First-principles data

Compound; Space group; Case; Theory; Atomic volume [Å3/atom]; experimental value
Al2NiRu; #123; ε_biax = +3% in the (001) plane; PBEsol; 13; -
HfWNbC3; P-3m1; at 15 GPa; PET-MAD-S 1.6 (machine-learned potential); 11; -
GaBi3O6; #146; -; MACE-MPA-0+D3(BJ) (machine-learned potential); 15; -
Al2InP3; #156; under 4 GPa; PBE; 22; -
HgCdSeTe; #156; ε_biax = -2% in the (0001) plane; r2SCAN; 32; -
HfZr; P-6m2; -3% biaxial strain in the (0001) plane; r2SCAN; 22; -
theta-tantalum nitride; #187; +1.2% [0001] uniaxial strain; PET-OMat-S (machine-learned potential); 11; unstrained TaN (P-6m2): volume = 10.78 Å³/atom (diffraction)
Ti2ZrPb3O9; #25; ε_biax = -0.5% in the (001) plane; PBEsol; 13; -